Computed values

compound; space group; system; method; remark; result; experiment
P; P42/mnm; -; r2SCAN+D3(BJ); doubtful; volume 18.3 Å³/atom; P (Cmce): volume 19.03 Å³/atom (293 K, diffraction)
lithium bismuth oxide LiBiO3; R3c; -; GW (G0W0 from PBE); -; calculated smallest direct gap 1.760 eV; LiBiO3 (Pccn): optical gap 1.8 eV (diffuse reflectance)
intermetallic In2CoNiSn2; R3m; biaxial ε_∥ = +0.8%, (11-20) plane; r2SCAN-L; -; calculated band gap 0.00 eV; -
calcium gallium oxide Ca3Ga2O6; I4/mmm; +2% uniaxial deformation along [100]; DD-RSH-CAM; -; "calculated smallest direct gap 5.468 eV; median energy of the optical transitions 11.99 eV"; -